Simulation summary

According to PET-OMat-S (machine-learned potential), TaWNiAl (space group F-43m) (remark: without LO-TO splitting) has a highest Γ-point phonon frequency of 281 cm⁻¹.
According to r²SCAN+D3(BJ), Al2S2Se3 (space group Cm, monoclinic) (ε_[010] = +2%, uniaxial) has a conduction-band effective mass of 0.65 m_0.
According to OFR2, Li2MoF6 (lithium hexafluoromolybdate(IV)) (space group P312, trigonal) (-1.5% biaxial strain parallel to (0001), zero out-of-plane strain) (remark: doubtful: the cell isn't fully relaxed) has a magnetic moment of 0.22 μ_B/atom.
According to r²SCAN, CsGeIO6 (space group P312, trigonal) (remark: doubtful: two programs disagree under PBEsol) has a formation energy of -1.24 eV atom⁻¹.
According to optPBE-vdW, C4Cr5Nb3 (space group P4mm, tetragonal) (FM spin arrangement) has a magnetic moment of 0.16 μ_B/atom.
According to PBEsol, Ru2Ta (space group P6422, hexagonal) has a min. optical phonon freq. at Γ (imag. as negative) of -77.19 cm⁻¹.
According to HSE06, ordered In0.2Ga0.8N (space group Cm, monoclinic) has a mass density of 6.359 g/cm3, a mean NN distance of 1.962 Å, a unit cell dimension a of 10.77 Å, a unit-cell parameter b of 3.240 Å, a c-axis length of 7.966 Å and a lattice angle β of the conventional cell of 119.4 °.
According to r²SCAN, YCd3 (space group Cmcm) (at 2 GPa) has a V/N of 23.8 Å3/atom. In the lab, YCd3 (Cmcm) at ambient pressure shows a volume of 23.13 Å³/atom (diffraction).
At the HSE06 level, GePtSn2Sr (space group I4mm, tetragonal) (remark: without LO-TO splitting) shows a highest Γ-point phonon frequency of 225 cm⁻¹.
At the HSE06 level, S2Se6Sn3Ta (space group P2/m, monoclinic) (remark: doubtful: it includes the strain energy of another functional's geometry) shows a formation energy of -0.47 eV atom⁻¹.
According to LDA, As2In7N3Sb2 (space group P1, triclinic) has a calculated energy gap of 0.00 eV.
According to HSE06, CHf6O2 (space group P-31m, trigonal) has a density of states within about 0.2 eV of the Fermi energy of 0.542 states/eV per atom, a polycrystalline shear modulus in the Voigt-Reuss-Hill approximation of 77.31 GPa, an aggregate Young's modulus Y (VRH) of 202.7 GPa, an elastic stiffness c11 of 305.5 GPa, an elastic stiffness c12 of 118.5 GPa and an elastic stiffness c13 of 110.4 GPa.
According to HSE06, BGa3N2Sb2 (space group Pm, monoclinic) has a calculated energy gap of 0.00 eV.
According to r²SCAN, La2Nb2SiO9 (space group C2/m) has a V/N of 13.0 Å3/atom.
At the rVV10 level, S4Se4TaW3 (space group Imm2, orthorhombic) shows a formation energy of -0.73 eV atom⁻¹.
According to r²SCAN, ilmenite-type manganese metagermanate (space group R-3, rhombohedral) (-1.5% (0001) biaxial strain) has a V/N of 10.3 Å3/atom. Measurements on unstrained MnGeO3 (Pbca) find a volume of 12.07 Å³/atom (diffraction).
According to GAM, Y4NO3 (space group Pm-3m) has a V/N of 14.5 Å3/atom.
At the r²SCAN level, Lu2TaNbO8 (space group P-1) shows a formation energy of -3.51 eV atom⁻¹.
According to r²SCAN, Ir2U (space group Fd-3m, cubic) has a density of states within about 0.2 eV of the Fermi energy of 1.301 states/eV per atom, a spin polarization P close to the Fermi level of 28.79 % and a maximum spin magnetic moment on a single atom of 2.077 Bohr magnetons.
According to WC, Ag4Pt5 (space group I4/mmm, tetragonal) has a density of states within about 0.2 eV of the Fermi energy of 0.645 states/eV per atom.
At the PET-OMat-S (machine-learned potential) level, ordered Nb2W2.5Mo0.5 (space group P4/mmm, tetragonal) shows a formation energy of -0.03 eV atom⁻¹.
At the rev-vdW-DF2 level, BrI (space group Cmcm, orthorhombic) (unrelaxed symmetry: Cmcm) shows a formation energy of -0.39 eV atom⁻¹. As measured, BrI (Cmc21) has a formation enthalpy of -10.5 kJ/mol, or -0.0544 eV/atom (298 K).
At the PET-OMat-S (machine-learned potential) level, Al2FeNb6 (space group P-62m, hexagonal) shows a min. optical phonon freq. at Γ (imag. as negative) of 114.2 cm⁻¹.
At the PBEsol level, Ag2O4Sc (space group I41/a, tetragonal) (+2% biaxial strain parallel to (001), zero out-of-plane strain) shows a strain energy Es of 9.265 meV atom⁻¹ and an average in-plane stress (σxx + σyy)/2 (tensile > 0) of 6.676 GPa.